Computed values

C12H15IO6 [P2_1, No. 4]; r2SCAN+rVV10; ⟨V_Bader⟩(C) 8.4 Å3; ⟨V_Bader⟩(H) 5.0 Å3; ⟨V_Bader⟩(O) 14.5 Å3; ⟨V_Bader⟩(I) 40.9 Å3
YAlS3 [Pnma]; r2SCAN + spin-orbit coupling; spin splitting of the valence band 0.00 meV; valence-band spin-splitting constant 0.00 eV Å; conduction-band spin splitting 0.00 meV; conduction-band spin-splitting coefficient α 0.00 eV Å
La-Ag-Zn compound La2Ag2Zn15 [R-3m, No. 166]; r2SCAN meta-GGA; incompressibility 88 GPa
yttrium silver antimonide Y5Ag2Sb [I4/mcm, No. 140]; r2SCAN meta-GGA; Y 4d partial density of states at the Fermi level per eV per Y atom 1.05; Ag 4d partial density of states at the Fermi level per eV per Ag atom 0.062; Sb 5s partial density of states at the Fermi level per eV per Sb atom 0.016; Sb 5p partial density of states at the Fermi level per eV per Sb atom 0.10
Y-Pt-Ag-Al compound Y2PtAgAl4 [Amm2, No. 38]; r2SCAN meta-GGA; L* (CIELAB colour) 79; redness (a*) 1; b* 2; CIELAB chroma C* 2
Cs2PdICl6 [I4/mmm, No. 139]; r2SCAN+rVV10; mean atomic volume 31.2 Å³ per atom
Sc4SnSiC2 [P-6m2, No. 187]; r2SCAN meta-GGA; average QTAIM charge of Sc 1.66 e; average QTAIM charge of Sn -1.00 e; average QTAIM charge of Si -1.24 e; average QTAIM charge of C -2.21 e
Sr-Pd-Zn-Ga compound Sr2Pd3Zn4Ga [P-4m2, No. 115]; r2SCAN meta-GGA; ε″ (interband, 3 eV) 6.0; ε″ (interband, 5 eV) 3.9
La2YPdPt2Sn3 [Amm2]; r2SCAN meta-GGA; principal component of the electric field gradient at the palladium site 1.18 ×10²¹ V/m²; asymmetry parameter η of the Pd EFG tensor 0.13; magnitude of the Pd quadrupole coupling constant 18.9 MHz; frequency of the uppermost Pd NQR line 5.64 MHz
Er-Ru-Ga compound ErRuGa3 [Pm-3m, No. 221]; r2SCAN meta-GGA; ⟨V_Bader⟩(Er) 15.0 Å3; ⟨V_Bader⟩(Ru) 19.6 Å3; ⟨V_Bader⟩(Ga) 16.8 Å3
rubidium silver chloride Rb2AgCl3 [Pnma, No. 62]; r2SCAN+rVV10; shear modulus of elasticity 9.2 GPa; Young's modulus 24.0 GPa; ν 0.31; ρ 3.60 g/cm³; incompressibility K 20.9 GPa; universal anisotropy 0.38; vs experiment: bulk modulus 19.5 GPa (single crystal, 293 K, single-crystal X-ray diffraction in a diamond anvil cell)
Li4TaVO6 [C2]; HSE06 hybrid DFT; calculated bandgap energy 2.93 eV
Tl2Cr2TeSe6 [C2/m]; r2SCAN+rVV10; principal component of the electric field gradient at the thallium site -11.1 ×10²¹ V/m²; asymmetry parameter η of the Tl EFG tensor 0.01; principal component of the electric field gradient at the chromium site 0.131 ×10²¹ V/m²; asymmetry parameter η of the Cr EFG tensor 0.62; magnitude of the Cr quadrupole coupling constant 0.476 MHz; frequency of the uppermost Cr NQR line 0.253 MHz
Sr-Mg-In compound SrMgIn11 [C2/m, No. 12]; r2SCAN meta-GGA; average QTAIM charge of Sr 1.41 e; average QTAIM charge of Mg 1.46 e; average QTAIM charge of In -0.26 e
ZrTi2NiIr2Al3 [Amm2, No. 38]; r2SCAN meta-GGA; position of the reflectivity dip 480 nm; reflectivity at the dip 50 %
niobium tin antimonide Nb6SnSb [Pm-3, No. 200]; r2SCAN meta-GGA; unscreened plasma energy of the conduction electrons 3.06 eV; lowest bulk plasmon energy 20.29 eV; solar-weighted absorptance of an optically thick sample 40 %; daylight transmittance of a 10 nm film 17 %; interband ε2 averaged over 800–2500 nm 46